First-principles data

* wurtzite GaP: DFT-PBE V/N 21 Å3/atom; vs experiment: GaP (F-43m): volume = 20.24 Å³/atom (diffraction)
* magnesium zinc oxide MgZnO2 (P-4m2, no. 115), 4 GPa: AM05 V/N 12 Å3/atom